Computed values

Formula  Symmetry  Case  Method  Remark  Result  measured
half-Heusler ScPdSb  -  -  mBJ  -  calculated E_gap 0.30 eV  band gap = 0.23 eV
Fe1 Ni2 Te4  C2/m  under biaxial strain of +3% in the (001) plane  DFT-r2SCAN  -  unit cell dimension a 12.86 Å; b 4.015 Å; length of lattice vector c 6.563 Å; volumetric mass density 7.817 g/cm3; mean nearest-neighbour distance 2.577 Å; minimum first-shell distance around Fe 2.577 Å  -
Ge1 Rh2  P-62m  -  DFT-r2SCAN  -  formation energy -0.37 eV/atom  -
Al2 Bi3 Ga1 H3 Rb3  R3  -  DFT-r2SCAN  -  conduction-band effective mass 0.05 mₑ  -
HgGa2Se2  R-3m  -  DFT-HSE06  doubtful: it relaxed to a cell whose proportions differ from the given one's by over 8%  calculated E_gap 2.25 eV  -
Sc3In2N5  I4/mmm  -  DFT-PBEsol  -  mean atomic volume 11.8 Å³/atom  -
Ag1 Ge1 Ti6  P-6m2  -  PBEsol+DMFT  -  maximum dynamically screened moment of a d shell in the paramagnetic state 0.285 Bohr magnetons; maximum equal-time d-shell moment 1.697 Bohr magnetons; quasiparticle mass enhancement factor m*/mb 1.298  -
Ag2 Cu1 Zr1  I-4m2  -  WC  -  calculated E_gap 0.00 eV  -
Ga3 Ti1 V2  Cmmm  -  MS-PBEl  -  near-Fermi-level density of states (DOS, window half-width ≈ 0.2 eV) 0.495 states/eV per atom  -
HfV3S3Se5  Pm  -  rVV10  -  net spin moment 0.26 μ_B/atom  -
trigonal Se  P3121  +2.25% shear strain between [0001] and [1-100]  r2SCAN+D3(BJ)  doubtful: two programs disagree under rev-vdW-DF2  calculated min. direct gap 1.224 eV  unstrained Se (P3221): smallest direct gap = 1.95 eV (at an unstated temperature)
D019 MoIr3  -  under biaxial strain of +0.75% in the (0001) plane  PET-OMat-S (machine-learned potential)  -  mean atomic volume 14.8 Å³/atom  unstrained MoIr3 (P63/mmc): volume = 14.29 Å³/atom (diffraction)
PtAu2  C2/m  -1.2% uniaxial strain along [100]  DFT-HSE06  -  mean atomic volume 16.7 Å³/atom  -
Co2 Ni3 Rh1 Zn6  Immm  -  DFT-PBEsol  -  formation energy -0.20 eV/atom  -
Ca2 Eu1 Zn2  Cmmm  -  HISS  -  min. optical phonon freq. at Γ (imag. as negative) 57.75 cm^-1  -
C6 Ta5 Zr1  P-3m1  -  DFT-r2SCAN  -  ab-plane electron-phonon resistivity at 300 K 24.64 uOhm cm; ρph(300 K) along c 26.21 uOhm cm; electron-phonon coupling constant λ 0.834; electron mean free path at 300 K 3.980 nm  -
Cr7 Ir1  I4/mmm  -  r2SCAN+rVV10  doubtful  net spin moment 0.38 μ_B/atom  -
B1 In1 N1 P1  P3m1  -  DFT-HSE06  -  calculated min. direct gap 0.725 eV  -
S5 Se1 Sn3  R3  -0.75% strain applied along the [11-20] axis  HSE06+D3(BJ)  -  calculated E_gap 1.94 eV  -
As1 Li2 Rb1  Fm-3m  -  TASK  -  hole effective mass (harmonic mean over directions) 0.391 mₑ  -
Ag1 Cu1 Ga2 S1 Te3  Cm  under biaxial strain of +3% in the (001) plane  PET-MAD-S 1.6+D3(BJ) (machine-learned potential)  without LO-TO splitting  highest phonon wavenumber at q = 0 (without LO–TO splitting) 297 cm^-1  -
Ag1 La2 Li1 O2 Se2  P-4m2  -  DFT-r2SCAN  -  min. optical phonon freq. at Γ (imag. as negative) 53.42 cm^-1; orientationally averaged electronic relative permittivity εr,∞ 5.971; directionally averaged long-wavelength refractive index 2.443  -
Cl6 Cu2 Sn1  R3  -  PBEsol+D3(BJ)  -  calculated E_gap 0.73 eV  -
Ga4 In1 P5  R3m  -  DFT-r2SCAN  -  volumetric mass density 4.274 g/cm3; mean nearest-neighbour distance 2.373 Å; unit cell dimension a 3.916 Å; length of lattice vector c 48.15 Å; mean distance between the phosphorus site and the 4 closest atoms 2.403 Å  -
Ag8 Au2 In1 Sb1  C2/m  -  MACE-MPA-0 (machine-learned potential)  -  Voigt–Reuss–Hill shear modulus 18.15 GPa; isotropic Young's modulus in the Voigt–Reuss–Hill (VRH) scheme 50.59 GPa; highest zone-center phonon frequency of the computed cell 135.1 cm^-1; ΔE_mix vs. Cmmm AuAg4In and Cmmm AuAg4Sb 2.632 meV/atom; Poisson's ratio νH in the Hill approximation 0.393; longitudinal sound velocity vl (polycrystalline) 3.079 km/s  -
Au1 Nb1 Ti1  P4/nmm  -  DFT-r2SCAN  -  formation energy -0.32 eV/atom  -
Si1 Zn4  I4/m  -  DFT-HSE06  -  mean atomic volume 15.2 Å³/atom  -
Al4 In3 P7  R3m  +2.4% strain applied along the [1-100] axis  DFT-HSE06  -  calculated E_gap 1.90 eV  -
Al1 V1  P2_1/m  -  MS-B86bl  -  near-Fermi-level density of states (DOS, window half-width ≈ 0.2 eV) 0.654 states/eV per atom; mean Fermi speed 2.714 10⁵ m/s  -
Ag4 Hf1 Mg1  Cmmm  at p = 1.5 GPa  DFT-HSE06  without LO-TO splitting  highest phonon wavenumber at q = 0 (without LO–TO splitting) 233 cm^-1  -
Cu3 Hg1 Pd2  P-3m1  -  TM  -  near-Fermi-level density of states (DOS, window half-width ≈ 0.4 eV) 0.352 states/eV per atom  -
Na6 O2 S1  P-31m  -  MACE-MPA-0 (machine-learned potential)  -  formation energy -1.17 eV/atom  -